Calculated properties

| crystal | space group | system | method | volume [Å³ per atom] | observed |
|---|---|---|---|---|---|
| NiP2Y | I-4m2 | - | GGA-PBEsol | 16.1 | - |
| ScZrRuCo | P4mm | - | GGA-PBEsol | 15.8 | - |
| Ir2C | Pnnm | - | HSE | 11.8 | - |
| Pb2SSe3Sn2 | Pmm2 | under uniaxial strain of +1.5% in the [010] direction | PET-OMat-S (machine-learned potential) | 28.7 | - |
| CaC2-II | C2/c | - | GGA-PBEsol | 15.6 | CaC2 (P-1): volume = 16.32 Å³/atom (diffraction) |
| As3STi2 | P4mm | - | revTPSS | 16.5 | - |
| CuFr5O2Po | P4/mmm | - | GGA-PBEsol | 38.9 | - |
| Pd | Fm-3m | - | rSCAN | 14.9 | volume = 14.75 Å³/atom (diffraction) |
| Ag3In2Ni | P-3m1 | - | GGA-PBEsol | 16.9 | - |
| Al2Ca3O6 | I4/mmm | 6 GPa | rigid-ion Morse (force field) | 11.1 | Al2Ca3O6 (Pm-3m) at ambient pressure: volume = 13.43 Å³/atom (diffraction) |
| anatase TiO2 | I41/amd | +0.8% uniaxial strain along [001] | Buckingham (force field) | 11.4 | unstrained TiO2 (I41/amd): volume = 12.01 Å³/atom (diffraction) |
| B2GaN3 | P3m1 | - | HSE | 7.6 | - |
| CuAu-ordered CuInS2 | - | (100)-plane biaxial strain: +1% | BEEF-vdW | 22.6 | unstrained CuInS2 (I-42d): volume = 21.20 Å³/atom (diffraction) |
| AlAs7BiGa7 | R3m | - | r²SCAN | 23.8 | - |
| F6YZr | Fm-3m | under uniaxial strain of +0.5% in the [110] direction | GGA-PBEsol | 19.4 | - |
| Al3As2GaP2 | Pmm2 | 4.5 GPa | PET-MAD-S 1.6 (machine-learned potential) | 20.5 | - |
| Ge3PbSi2Sn4 | R3m | - | HSE | 28.7 | - |
| W8AlGa3 | Immm | - | r²SCAN | 15.5 | - |
| Cu3S4Sc | Cmmm | - | r²SCAN | 15.8 | - |
| Al3CoSc3Sn2 | P-62m | - | LDA | 17.9 | - |
| O8PSr3V | R3m | 2.5 GPa | HSE | 13.2 | - |
| Al4Nb | R-3m | - | optB88-vdW | 17.2 | - |
| GeSiTa2V2 | P4mm | - | GGA-PBEsol | 14.6 | - |
| AlV5 | Cmmm | - | LDA | 12.9 | - |